formula & space group & system & method & remark & result & measured \\
\hline
MoN6Nb2Ta2Ti & P-6 & - & r2SCAN & - & electronic DOS in a window of about ±0.4 eV centered on the Fermi energy 0.130 states/eV per atom & - \\
Ag3O2Rb & P-3m1 & - & PBE & - & mean atomic volume 26.0 Å^3/atom & - \\
Ga4Na9 & Cmcm & biaxially strained by -4.5% in the (001) plane & PET-OMat-S (machine-learned potential) & - & mean atomic volume 25.0 Å^3/atom & - \\
CsCl-type CuTi & - & initial symmetry P4/mmm & PBEsol & doubtful: the run may have ended in a false, metastable or unconverged electronic or spin state & electronic DOS in a window of about ±0.2 eV centered on the Fermi energy 1.862 states/eV per atom; Fermi velocity averaged over the Fermi surface 2.024 10⁵ m/s; largest single-site spin moment (m_max) 0.000 Bohr magnetons; energy relative to the P3m1 phase -137.3 meV atom⁻¹ & - \\
MoSSe & P-6m2 & -1% [11-20] uniaxial strain & PBE+D3(BJ) & - & lattice constant c 12.40 Å; D_calc 6.263 g/cc; mean distance to the closest neighbouring atom 2.458 Å; shortest S–X distance (X in the first shell) 2.408 Å; distance from S to its farthest first-shell neighbor 2.416 Å; average lateral strain 0.180 % & - \\
CoNiO6Sr2 & P4/mmm & biaxially strained by -2.4% in the (100) plane & PET-OMat-S (machine-learned potential) & - & strain energy 10.21 meV atom⁻¹; average in-plane stress (tensile positive) -6.042 GPa & - \\
AgBi2 & P6/mmm & - & PBE & - & electronic DOS in a window of about ±0.2 eV centered on the Fermi energy 0.454 states/eV per atom; Fermi velocity averaged over the Fermi surface 9.098 10⁵ m/s & - \\
Al3CoPtRu & P4mm & - & PBE & - & D_calc 9.079 g/cc; mean distance to the closest neighbouring atom 2.548 Å; cell length a 3.017 Å; lattice constant c 8.761 Å; average Ru-site bond length (14 nearest neighbors) 2.747 Å & - \\
Al6TaTi & P4/mmm & under biaxial strain of +1% in the (001) plane, other dimensions fixed & PBE & - & mean distance to the closest neighbouring atom 2.749 Å; shortest Al–X distance (X in the first shell) 2.749 Å; distance from Al to its farthest first-shell neighbor 2.909 Å & - \\
C2N2Ti3V & R3m & - & PET-MAD-S 1.6 (machine-learned potential) & - & mean atomic volume 9.6 Å^3/atom & - \\
Cd2STe & P3m1 & biaxially strained by +3% in the (0001) plane & B3LYP & - & computed lowest direct bandgap 1.342 eV & - \\
InTe & Fm-3m & - & r2SCAN & - & mean atomic volume 30.2 Å^3/atom & volume = 29.22 Å³/atom (diffraction) \\
RuCoNi2Si8 & P2/m & -4.5% biaxial strain in the (001) plane & PBE & - & cell length a 7.038 Å; unit cell dimension b 3.655 Å; lattice constant c 6.462 Å; D_calc 5.286 g/cc; mean distance to the closest neighbouring atom 2.312 Å; shortest Si–X distance (X in the first shell) 2.292 Å & - \\
Ga3AlSb4 & Pmm2 & -0.75% uniaxial strain along [010] & HSE06@PBE & - & computed lowest direct bandgap 1.002 eV & - \\
AlCu2InO4 & Imm2 & - & r2SCAN & - & effective mass of electrons 0.54 m₀ & - \\
Cl4CsMnRb & I4mm & (001)-layered antiferromagnetic order & r2SCAN & - & net magnetic moment μ 0.00 Bohr magnetons per atom & - \\